Simulation summary

cobalt manganese chromium selenide (CoMnCr4Se8) [F-43m]
functional: MACE-MPA-0 (machine-learned potential)
remark: not the ground state
G_Hill: 22.72 GPa
E_Hill: 61.02 GPa
C11: 89.24 GPa
C12: 52.33 GPa
C44: 26.11 GPa
polycrystalline Poisson's ratio ν (Hill average): 0.343

In2BaCl2Br2 [C2/m], on the lattice of In2PbCl2Br2
functional: rVV10
nearest-neighbor distance averaged over all atoms: 3.034 angstrom
average of the 6 shortest interatomic distances from the Ba site: 3.051 angstrom

S2Sr3Te [P-3m1]
functional: DFT (PBEsol)
C13: 31.84 GPa
C33: 75.14 GPa
C44: 38.25 GPa
polycrystalline Poisson's ratio ν (Hill average): 0.237
polycrystalline longitudinal sound velocity: 4.478 km s⁻¹
polycrystalline shear wave velocity: 2.630 km s⁻¹

K2Li2TiSe4 [C222], +2.25% shear strain between [100] and [001]
functional: AM05
E_strained − E_unstrained: 0.497 meV/atom
shear component of the stress tensor: 0.257 GPa

SSe3Sn5Te [R3m]
functional: hybrid DFT (HSE06)
theoretical minimum direct band gap: 0.348 eV
harmonic mean of the directional hole effective masses: 0.196 mₑ

Co2Ge2Si [P-3m1]
functional: HISS
density of electronic states g(E) within roughly 0.2 eV on either side of the Fermi level: 0.220 states/eV per atom
G_Hill: 34.74 GPa
E_Hill: 98.35 GPa
C11: 203.5 GPa
C12: 174.8 GPa
C13: 174.6 GPa

Cd3STe3Zn [Pmm2], -2% [001] uniaxial strain
functional: hybrid DFT (HSE06)
theoretical minimum direct band gap: 1.339 eV
E_strained − E_unstrained: 1.086 meV/atom
tension-positive uniaxial stress: -0.547 GPa

CuSc2AsS2 [I-4m2]
functional: DFT (PBEsol)
electron effective mass m*: 1.07 mₑ

Pb3Sn2S3Se2 [R3m]
functional: DFT (r2SCAN)
remark: without LO-TO splitting
ω_max(Γ): 229 cm⁻¹

In2P2S2SeTe5 [P1], +0.5% [010] uniaxial strain
functional: DFT (r2SCAN)
theoretical minimum direct band gap: 0.978 eV

CGe3 [R-3m], under biaxial strain of +2.4% in the (0001) plane
functional: MACE-MPA-0 (machine-learned potential)
V/N: 17.9 Å3/atom

SrBi2O6 [P-31m]
functional: BLYP
remark: doubtful
static εr: 12.2

titanium silicide (TiSi) [P6_3/mmc]
functional: DFT (r2SCAN)
formation energy: -0.50 eV per atom
expt.: TiSi (Pnma): formation enthalpy -0.752 eV/atom (direct reaction calorimetry)

MnCoGa [I4mm]
functional: DFT (PBEsol)
C12: 102.0 GPa
C13: 123.8 GPa
C33: 203.8 GPa
C44: 101.6 GPa
largest local spin magnetic moment μ_spin: 2.980 Bohr magnetons
polycrystalline Poisson's ratio ν (Hill average): 0.339

Ir3PtCu4 [P4/mmm]
functional: DFT (PBEsol)
resistivity ρ at 300 K: 19.0 micro-ohm cm

barium iridium fluoride (BaIrF6) [R-3m]
functional: optPBE-vdW
magnetic moment per atom: 0.12 Bohr magnetons per atom

Mg4ZnO5 [R3m]
functional: SevenNet-l3i5 (machine-learned potential)
lowest zone-center optical phonon frequency (negative if imaginary): 72.47 cm⁻¹

ordered Si0.5Ge0.375Sn0.125 [Cm]
functional: DFT (r2SCAN)
formation energy: 0.17 eV per atom

Ca4CdAs [P4/mmm]
functional: HISS
theoretical bandgap: 0.00 eV

ordered Cs0.5K0.5H [R3m], at the lattice parameters of RbKH2
functional: HSE06+BSE
exciton binding energy (lowest direct state): 0.606 eV
energy of the lowest optically active exciton: 3.073 eV
589 nm refractive index with excitonic contributions included: 2.061

ordered Hf0.75Zr0.25N [P4/mmm]
functional: DFT (PBEsol)
remark: without LO-TO splitting
ω_max(Γ): 535 cm⁻¹

MoSSe3Ti [P3m1], under biaxial strain of -0.8% in the (0001) plane
functional: r²SCAN+D3(BJ)
V/N: 20.2 Å3/atom

6H-CdI2 [P3m1]
functional: HSE06+D3(BJ)
theoretical minimum direct band gap: 3.395 eV
expt.: CdI2 (P63mc): smallest direct gap 3.8 eV (at an unstated temperature, by optical reflectivity, on a single crystal)

Cd3Hg2SeTe4 [R3m], under biaxial strain of -1.6% in the (10-10) plane
functional: hybrid DFT (HSE06)
theoretical minimum direct band gap: 0.611 eV
E_strained − E_unstrained: 3.590 meV/atom
average of the two in-plane principal stresses (tension taken as positive): -1.059 GPa